CsCd<sub>2</sub>GaSe<sub>4</sub> (No. 121); r²SCAN+D3(BJ)-ATM (remark: doubtful); ε<sub>s</sub> 11.9
SrCaMgAsSb (Cmc21); DFT (PBEsol) (remark: doubtful); ε<sub>s</sub> 16.5
B<sub>2</sub>AsP (No. 115), 2:2 superlattice; DFT (PBEsol) (remark: doubtful); ε<sub>s</sub> 9.7
RbHS (P21/m), on the lattice of CsHS; r2SCAN meta-GGA; ε<sub>s</sub> 8.5
Ba<sub>2</sub>HfO<sub>4</sub> (No. 139), constrained to the Ba<sub>2</sub>GeO<sub>4</sub> lattice; r2SCAN meta-GGA; ε<sub>s</sub> 19.5
Rb<sub>2</sub>ZnGeTe<sub>4</sub> (No. 121); DFT (PBEsol) (remark: doubtful); ε<sub>s</sub> 11.6
cubic double perovskite strontium aluminum niobate; DFT (PBEsol); ε<sub>s</sub> 28.1; vs expt.: static permittivity = 19 (ceramic, at 8.3 GHz, sintered in oxygen)
rutile germanium oxide; DFT (PBEsol); ε<sub>s</sub> 14.1; vs expt.: static permittivity = 14.5 (single crystal, in the basal plane, infrared reflectance)
Na<sub>2</sub>ScSbSe<sub>4</sub> (No. 10); DFT (PBEsol) (remark: doubtful); ε<sub>s</sub> 26.3
Na<sub>3</sub>TeF (No. 221), ε_[111] = +1.2%, uniaxial; r2SCAN meta-GGA; ε<sub>s</sub> 9.5
Sr<sub>2</sub>AuO<sub>2</sub>Br (No. 166); BLYP; ε<sub>s</sub> 9.0
GaAl<sub>4</sub>P<sub>2</sub>As<sub>3</sub> (No. 119); r2SCAN meta-GGA; ε<sub>s</sub> 10.4
KAgGa<sub>2</sub>S<sub>4</sub> (No. 121); r2SCAN meta-GGA; ε<sub>s</sub> 8.6
LiIBr₂ (P6₃/mmc); DFT (PBEsol) (remark: doubtful); ε<sub>s</sub> 12.3
ZnSiSe<sub>3</sub> (No. 148); DFT (PBEsol) (remark: doubtful); ε<sub>s</sub> 15.1
Be<sub>2</sub>Zn<sub>2</sub>Te<sub>3</sub>S (No. 8); r2SCAN meta-GGA; ε<sub>s</sub> 10.3